Calculated properties

| crystal | space group | method | result | lab value |
|---|---|---|---|---|
| AuGaSeTe | P-6m2 | PBE+D3(BJ) | density 7.024 g/cm³; mean distance to the nearest neighbour 2.522 Å; lattice constant a 4.112 Å; lattice constant c 15.29 Å; mean distance from the Au site to its 4 nearest neighbours 2.563 Å | - |
| hexagonal bismuth phosphide | P-6m2 | GGA-PBEsol | density 8.237 g/cm³; mean distance to the nearest neighbour 2.910 Å; lattice constant a 3.870 Å; lattice constant c 3.730 Å; shortest distance from Bi to another atom 2.910 Å | - |
| rhombohedral lanthanum aluminate | R-3 | GGA-PBEsol | density 5.785 g/cm³; mean distance to the nearest neighbour 1.996 Å; lattice constant a 5.291 Å; lattice constant c 15.19 Å; mean distance from the La site to its 6 nearest neighbours 2.443 Å | LaAlO3 (rhombohedral perovskite, R-3c): density 6.51 g/cm³ |
| orthorhombic ZrNb3O8 | Pmm2 | GGA-PBEsol | density 3.699 g/cm³; mean distance to the nearest neighbour 1.934 Å; lattice constant a 4.086 Å; lattice constant b 6.583 Å; lattice constant c 8.311 Å; mean distance from the Nb site to its 5 nearest neighbours 1.982 Å | - |
| MnIrPt4Al2 | R-3m | GGA-PBEsol | density 15.46 g/cm³; mean distance to the nearest neighbour 2.548 Å; lattice constant a 4.287 Å; lattice constant c 21.90 Å; mean distance from the Ir site to its 14 nearest neighbours 2.843 Å | - |
| rhombohedral potassium niobate | R3m | GGA-PBEsol | density 4.665 g/cm³; lattice constant a 5.652 Å; lattice constant c 6.949 Å | KNbO3 (perovskite type): density 4.62 g/cm³ (X-ray cell volume) |
| rhombohedral rubidium hexafluorobromate | R-3 | GGA-PBEsol | density 3.558 g/cm³; mean distance to the nearest neighbour 2.023 Å; lattice constant a 7.708 Å; lattice constant c 7.602 Å; mean distance from the Rb site to its 12 nearest neighbours 3.036 Å | a = 7.576, c = 7.568 Å (K[AsF6] type, single crystal, 100 K, single-crystal XRD) |
| tetragonal Ba2TiSnO6 | P4mm | DFT-LDA | density 6.786 g/cm³; mean distance to the nearest neighbour 2.121 Å; lattice constant a 5.673 Å; lattice constant c 4.085 Å; mean distance from the Ba site to its 8 nearest neighbours 2.833 Å | - |
| tetragonal ZrWSe5 | I4mm | GGA-PBE | density 3.860 g/cm³; mean distance to the nearest neighbour 2.421 Å; lattice constant a 6.869 Å; lattice constant c 12.22 Å; mean distance from the Zr site to its 5 nearest neighbours 2.567 Å | - |
| BaSnP2O8 | C2/m | GGA-PBEsol | density 4.341 g/cm³; mean distance to the nearest neighbour 1.684 Å; lattice constant a 8.221 Å; lattice constant b 5.265 Å; lattice constant c 7.909 Å; β of the conventional cell 94.57 ° | density 4.369 g/cm³ (single crystal, 298 K, X-ray density, single-crystal X-ray diffraction), a = 8.214, b = 5.246, c = 7.894 Å (single crystal, single-crystal X-ray diffraction, on the paper's own axes) |
| orthorhombic InGaNAs | Pmm2 | GGA-PBE | density 5.842 g/cm³; mean distance to the nearest neighbour 2.207 Å; lattice constant a 3.581 Å; lattice constant b 3.902 Å; lattice constant c 5.563 Å; mean distance from the N site to its 4 nearest neighbours 2.160 Å | - |
| cubic CaCu3Pt4O12 | Im-3 | GGA-PBE | density 9.106 g/cm³; mean distance to the nearest neighbour 1.994 Å; lattice constant a 7.599 Å; mean distance from the Pt site to its 6 nearest neighbours 2.049 Å | a = 7.489 Å (diffraction) |